Q: What does DFT (LDA) give for TiCo<sub>2</sub>PtAl<sub>2</sub> in Amm2, orthorhombic?
A: The magnetic moment per atom is 0.1 Bohr magnetons per atom.

Q: What does DFT (r2SCAN) give for HfTaTi2O8 in C2/m?
A: The magnetic moment per atom is 0.1 Bohr magnetons per atom.

Task: estimate the SCAN+rVV10 result for Cr<sub>3</sub>Al<sub>4</sub> in I4/mmm, tetragonal (ε<sub>biax</sub> = -0.8% in the (001) plane).
Answer: magnetic moment per atom 0.3 Bohr magnetons per atom

Q: What does optPBE-vdW give for Mn<sub>4</sub>Ir<sub>3</sub>PtSn<sub>4</sub> in P-43m, cubic (up-up-down-down spin configuration)?
A: The magnetic moment per atom is 0.0 Bohr magnetons per atom.

Q: What does LDA (VWN) give for Pd<sub>3</sub>NiAu<sub>2</sub> in P4/mmm, tetragonal (using the Pd<sub>3</sub>NiCu<sub>2</sub> cell parameters)?
A: The magnetic moment per atom is 0.1 Bohr magnetons per atom.

Task: estimate the vdW-DF-C09 result for C<sub>10</sub>H<sub>22</sub>MnN<sub>4</sub>O<sub>16</sub>P<sub>4</sub> in P-1, triclinic.
Answer: magnetic moment per atom 0.1 Bohr magnetons per atom

Q: What does DFT (r2SCAN) give for MnTiVO<sub>4</sub> in Cm, monoclinic (ε<sub>biax</sub> = +1.6% in the (010) plane)?
A: The magnetic moment per atom is 0.4 Bohr magnetons per atom.

Task: estimate the optB88-vdW result for URhAl in P-62m, hexagonal (+2.25% [0001] uniaxial strain).
Answer: magnetic moment per atom 0.6 Bohr magnetons per atom
In experiments on unstrained URhAl (P-62m), the saturation moment per atom is 0.35 μB (single crystal, 2 K, SQUID magnetometry).